First-principles data

formula; space group; case; experimental value; method; remark; result
trigonal BaSrHgAs2; P3m1; -; -; r2SCAN; doubtful: it includes the strain energy of another functional's geometry; formation energy -0.94 eV/atom
germanium(II) telluride; -; 2D sheet, +1% equibiaxial in-plane strain; -; PBEsol; -; E_vac − E_CBM 3.47 eV
rhombohedral Ge9Si; R3m; -1.5% (0001) biaxial strain, out-of-plane dimension fixed; -; Tersoff (force field); -; "strain energy E_s 6.528 meV per atom; ⟨σ_∥⟩ (tension positive) -3.222 GPa"
tetragonal TiFeCoPt; P4mm; -; -; PET-OMat-S (machine-learned potential); -; formation energy -0.37 eV/atom
orthorhombic Pb3Hf3N8; Imm2; same cell size and shape as Zr3Hf3N8; -; PBE; -; bulk modulus 218 GPa
cubic calcium titanium trioxide; Pm-3m; same cell size and shape as PbTiO3; unstrained CaTiO3 (Pnma): band gap = 3.24 eV (powder, diffuse reflectance); PBEsol0; -; calculated bandgap energy 3.86 eV
Zn2SnGeN4; Pc; -0.5% biaxial strain in the (010) plane; -; PBE; -; CBM effective mass 0.10 m_e
TiHfO4; Cmmm; +1.6% biaxial strain in the (001) plane; -; GLLB-SC; -; CBM effective mass 1.20 m_e
rhombohedral AgCrSSe; R3m; -; -; SCAN; -; magnetic moment 0.75 μB per atom
rhombohedral NiCoO2; R-3m; (0001) biaxial strain, ε = +2.25%; -; r2SCAN; -; V/N 9.8 A^3/atom
rock-salt zirconium(III) nitride; Fm-3m; -; shear modulus = 159 GPa (NaCl type), Young's modulus = 510 GPa (fcc), C11 = 471 GPa (rock salt), C12 = 88 GPa (295 K, neutron scattering); PBEsol; -; "density of states within about 0.2 eV of the Fermi energy 0.328 states/eV per atom; ⟨v_F⟩ 10.31 10⁵ m/s; G_VRH 160.2 GPa; VRH-averaged elastic modulus E 401.2 GPa; elastic constant C11 589.3 GPa; elastic constant C12 110.5 GPa"
tetragonal Ag2HgO2; I4/mmm; same cell size and shape as K2HgO2; -; r2SCAN; doubtful; density of states within about 0.2 eV of the Fermi energy 0.132 states/eV per atom
KNaH4N2; Pm; at 3 GPa; -; PBE; -; CBM effective mass 0.41 m_e
tetragonal La2ScAlO6; I4/m; (001) biaxial strain, ε = +1%; -; r2SCAN; -; V/N 12.2 A^3/atom
MnFe3; P4/mmm; +2% biaxial strain in the (110) plane; -; LDA; -; calculated bandgap energy 0.00 eV
Ga3InN4; Cm; -; -; GFN1-xTB (tight binding); -; V/N 13.9 A^3/atom
HfSeTe; -; 2D sheet; -; PBE; -; E_vac − E_CBM 4.80 eV
orthorhombic NaIO2H2; Cmcm; same cell size and shape as NaIO2F2; -; HSE06@PBE; -; calculated bandgap energy 3.49 eV
2H-elemental silicon; -; (0001) biaxial strain, ε = +1.2%; -; PBEsol; -; strain perpendicular to the (0001) plane -0.415 %
orthorhombic Zr4NbO10; Immm; -; -; r2SCAN+D3(BJ)-ATM; -; formation energy -3.48 eV/atom
cubic K2TaNbS6; Fm-3m; -; -; revTPSS; doubtful: it includes the strain energy of another functional's geometry; formation energy -0.97 eV/atom
trigonal TaNb2N3; P-3m1; external pressure of 10 GPa; -; MACE-MPA-0 (machine-learned potential); doubtful: it relaxed to a cell whose proportions differ from the given one's by over 8%; V/N 10.7 A^3/atom
SnGe; P63mc; -; -; r2SCAN; -; V/N 28.7 A^3/atom
orthorhombic SiSe2; Ibam; -0.5% biaxial strain in the (100) plane; -; LDA; -; "m_h* (harmonic average over directions) 1.102 m_e; strain energy E_s 0.268 meV per atom; ⟨σ_∥⟩ (tension positive) -0.329 GPa"